rVV10 run on WMo3S4Te4 (P3m1) finished: volume = 22.2 Å³/atom
r2SCAN run on LiF (Fm-3m), at 5 GPa finished: calculated smallest direct gap = 11.20 eV; vs lab value: LiF (Fm-3m) at ambient pressure: band gap = 13.6 eV (direct, at zone centre)
r2SCAN run on Sn5SiGe6 (P31m), +1% biaxial strain in the (0001) plane finished: calculated band gap = 0.00 eV
r2SCAN run on alpha-CsSnI3 (Pm-3m) finished: volume = 48.7 Å³/atom; vs lab value: CsSnI3 (Pnma): volume = 43.59 Å³/atom (300 K, diffraction)
WC run on L21 Ni2MgSn finished: density of states within about 0.2 eV of the Fermi level = 0.490 states/eV per atom, mean Fermi velocity = 6.593 10⁵ m/s
r2SCAN run on ordered Hf0.5Zr0.5O2 (Pmmn) finished: lattice constant a = 3.582 Å, lattice constant b = 3.582 Å, lattice constant c = 10.40 Å, density = 8.307 g/cm³, mean distance to the nearest neighbour = 2.064 Å, shortest distance from O to its first shell of neighbours = 2.057 Å
optB88-vdW run on L12 Au3Ag finished: bulk modulus = 132 GPa
MACE-MPA-0 (machine-learned potential) run on wurtzite GaAs (P63mc) finished: shear modulus (Hill average) = 31.75 GPa, Young's modulus (Hill average) = 82.06 GPa, energy relative to the zinc blende structure = -0.04 meV/atom; vs lab value: GaAs (phase not stated): shear modulus = 46.6 GPa (isotropic average); GaAs (zincblende, F-43m): Young's modulus = 120 GPa
LDA run on HfTa3Si4 (Pmma), at p = 3 GPa finished: density of states within about 0.4 eV of the Fermi level = 0.407 states/eV per atom
PBE run on ZrSiC2 (R3m) finished: hole mass (harmonic mean over directions) = 0.826 m_e
PBE run on CrTiN2 (P4/mmm), -1% uniaxial strain along [001] finished: mean transverse strain = 0.151 %
PBE run on ScRuNi2O6 (R3) (remark: not the ground state) finished: formation energy = -1.47 eV/atom
PBE run on ScMn5Sn2C2 (I4/mmm), biaxially strained by +1.5% in the (110) plane finished: net magnetic moment = 1.54 μB/atom
PBE run on SnSi2Ge3 (Imm2) finished: formation energy = 0.05 eV/atom
PBEsol run on LuBiAl2O6 (P4/mmm) finished: density = 8.705 g/cm³, mean distance to the nearest neighbour = 1.996 Å, lattice constant a = 3.705 Å, lattice constant c = 7.421 Å, mean distance from the Bi site to its 12 nearest neighbours = 2.652 Å
r²SCAN+D3(BJ) run on ordered InSe0.5S0.5 (P-6m2) finished: calculated band gap = 0.84 eV